Simulation summary

tetragonal LiCa2GdS4 (No. 139) by DFT-r2SCAN -> enthalpy of formation -2.26 eV per atom
rhombohedral SrUO4 (No. 166) by DFT-r2SCAN -> crystal density 7.86 g cm⁻³, cohesive energy 6.55 eV per atom
cubic K2NiCl6 (No. 225) by DFT-r2SCAN -> r2SCAN-calculated ε_inf 4.54
hexagonal Nb7N12 (No. 174) by DFT-r2SCAN -> net magnetization 0.00 μ_B/atom
V2O5 (C2/m) by r²SCAN+U -> enthalpy of formation -2.25 eV per atom; vs observed: V2O5 (Pmmn): formation enthalpy -1558 kJ/mol (298 K)
BiFeO3 (P2/c) by DFT-r2SCAN -> maximum magnetic moment on an individual atom 3.51 μB, magnetic polarization J 0.00 T, energy advantage of parallel spin alignment over the best alternative arrangement -343 meV per magnetic atom; vs observed: BiFeO3 (R3c): saturation magnetisation 0.03213 T (298 K, weak ferromagnetism of thin film, fields up to 10 kOe, VSM); BiFeO3 (R3c): ordered moment 3.9 μB (for Fe, give or take 0.2, including the spin that spreads onto neighbouring oxygen, at 5 K, by inelastic neutron scattering, on a single crystal)
orthorhombic KAgPd2F6 (No. 31) by DFT-r2SCAN -> net magnetization 0.00 μ_B/atom
trigonal CaMg2Sb2 (No. 164) by diffusion Monte Carlo on cohesion (with LDA's fixed nodes, against r²SCAN) -> change in cohesive energy on going from DFT to diffusion QMC -0.15 eV per atom
Li2CrF6 (P42/mnm) by DFT-r2SCAN -> enthalpy of formation -3.00 eV per atom
tetragonal Zr3Ni4Sb4 (No. 121) by DFT-PBE -> crystal density 7.34 g cm⁻³, formation energy ΔE_cp relative to the most competing phases -43 meV per atom, cohesive energy 5.06 eV per atom
rhombohedral Er3Rh5Zn2 (No. 166) by DFT-r2SCAN -> atomic volume 16.7 Å3/atom
tetragonal YbOI (No. 129) by r²SCAN+rVV10 -> crystal density 7.65 g cm⁻³, formation energy ΔE_cp relative to the most competing phases -68 meV per atom, cohesive energy 4.84 eV per atom, density of states at the Fermi energy 0.80 per eV per atom